Computed values

GaAl4As4Sb (space group R3m), (11-20) surface, 4.1 Å film by DFT-PBE → ionization energy 5.31 eV
Ga₃P₂Sb (space group Imm2) by DFT-PBEsol → calculated smallest direct gap 0.367 eV; vs experiment: Ga3P2Sb (alloy, F-43m): band gap = 1.65 eV (film)
ordered Hf₀.₅Zr₀.₅O₂ (space group P2₁/c) by DFT-PBE → lattice constant a 5.860 Å, lattice constant b 4.882 Å, lattice constant c 5.859 Å, density 7.168 g/cm³, mean distance to the nearest neighbour 2.097 Å, β of the conventional cell 112.7 °
W6MoN7 (space group P-6m2) by DFT-r2SCAN → density of states within about 0.4 eV of the Fermi level 0.507 states/eV per atom
Ge₂Si(112̄0) surface (space group P3m1), 7.9 Å film, hydrogen-capped by DFT-PBE (remark: doubtful: it includes the strain energy of another functional's geometry) → surface energy relative to the bulk and H2 molecules 0.253 J/m²
Cd₂PbHg₃S₃Se₃ (space group P31m) by DFT (LDA) (remark: doubtful) → hole mass (harmonic mean over directions) 0.211 m_e
CsRbSnCl₆ (space group F4̄3m), neutral cesium antisite on the rubidium site, 36-atom cell by DFT-PBEsol → calculated widest gap near the Fermi level 2.534 eV, calculated gap between filled and empty levels 2.534 eV
Ba2Pd4P2SbAs (space group I4mm) by DFT-PBE → energy of mixing from BaPd2PAs and BaPd2PSb in the P4mm structure 7.928 meV/atom
Fe2Co3Al (space group P4/mmm) by PET-OMat-S (machine-learned potential) → lowest optical phonon at the zone centre (negative if imaginary) 144.2 cm⁻¹
Si₂CGe (space group P3m1), neutral germanium vacancy (site 2 of 3), 36-atom cell, from the pure elements by DFT-PBE (remark: doubtful) → formation energy -0.45 eV
SrB₆(110) surface (space group Pm3̄m), 14.8 Å film by SCAN → work function 4.92 eV; vs experiment: SrB6 (Pm-3m): work function = 2.67 eV (thermionic emission)
WTaS₂Se₂ (space group P6̄m2), tantalum-site gallium, 1 in 4 by PBE+D3(BJ) → lattice constant a 3.305 Å, lattice constant c 12.31 Å, mean distance from the doped site to its 6 nearest neighbours 2.498 Å, change in volume per atom 0.711 %
ordered TiNiGe₀.₅Si₀.₅(100) surface (space group Pmn2₁), 3.7 Å film by DFT-PBE → calculated band gap 0.00 eV
Ag₂CS₃ (space group Cmc2₁) by PBE0 → calculated band gap 1.86 eV
chalcostibite CuSbS₂, antimony-site tin, 1 in 8 by DFT-PBE → lattice constant a 6.150 Å, lattice constant b 3.849 Å, lattice constant c 14.44 Å, mean distance from the doped site to its 3 nearest neighbours 2.674 Å, change in volume per atom 0.253 %
ZrNi₅ (space group F4̄3m), nickel-site copper (16-fold site), 1 in 20 by DFT-r2SCAN (remark: doubtful: it includes the strain energy of another functional's geometry) → substitution energy -0.34 eV
ordered Ge₀.₂₅Si₀.₇₅O₂ (space group Immm) by DFT-PBE → lattice constant a 5.491 Å, lattice constant b 6.054 Å, lattice constant c 6.108 Å
Ge₃As₄ (space group P31c), arsenic-site oxygen (site 2 of 4), 1 in 16 by DFT-r2SCAN → substitution energy -0.73 eV
GaSe (space group C2/m), sheet, 2 layers by DFT (LDA) → electron affinity 4.08 eV; vs experiment: GaSe (phase not stated): electron affinity = 3.35 eV
ordered Zr₀.₇₅Ti₀.₂₅O₂ (space group I4̄2m), neutral lithium interstitial, 24-atom cell by DFT-PBEsol (remark: doubtful: the moment doesn't fit the electron count, so bands are partly filled on this k-mesh) → net spin moment of the cell 0.559 μB, largest spin moment on one atom 0.259 μB
CaIrO3 (space group Cmcm), neutral O vacancy (5-fold site), 30-atom cell, from the pure elements by DFT (LDA) (remark: doubtful: it includes the strain energy of another functional's geometry) → formation energy 3.97 eV
WO₂ (space group R3m), sheet, 4 layers by PET-OMAD-S+D3(BJ) (machine-learned potential) → cleavage energy 0.67 J/m²
GeBi2Se2Te2 (space group R3m) by DFT (LDA) → shear modulus (Hill average) 28.41 GPa, Young's modulus (Hill average) 70.22 GPa, elastic constant C11 94.21 GPa, elastic constant C12 25.02 GPa, elastic constant C13 29.15 GPa
orthorhombic OsB2 (space group Pmmn) by DFT-PBE → density of states within about 0.4 eV of the Fermi level 0.228 states/eV per atom